DFT results

| Compound | Symmetry | System | Method | V/N [Å^3/atom] | expt. |
|---|---|---|---|---|---|
| KCdN3O6 | R3 | - | GGA-PBEsol | 14 | volume 13.80 Å³/atom (diffraction) |
| C₂H₁₂Tl₂N₂ | P2₁/c | - | r2SCAN+D3(BJ) | 11 | - |
| Ca₄Se₃ | R3̄m | (112̄0) biaxial strain, ε = +1% | GGA-PBEsol | 28 | - |
| RbCu2Zn2As3 | P-4m2 | - | PET-OMat-S (machine-learned potential) | 21 | - |
| PdCo₃Fe | P1̄ | +0.5% [010] uniaxial strain | EAM (force field) | 12 | - |
| Mo₁₃Ti₂Ta | P4/mmm | - | PET-MAD-S 1.6 (machine-learned potential) | 16 | - |
| PtCo₂CrN | P4/mmm | - | GGA-PBEsol | 11 | - |
| RuKS₃ | R3̄m | - | GGA-PBEsol | 22 | - |